DFT results

r2SCAN run on ThMo2O8 (I4/m) finished: mean atomic volume = 18 Å^3/atom; vs measured: ThMo2O8 (Pbca): volume 16.53 Å³/atom (diffraction)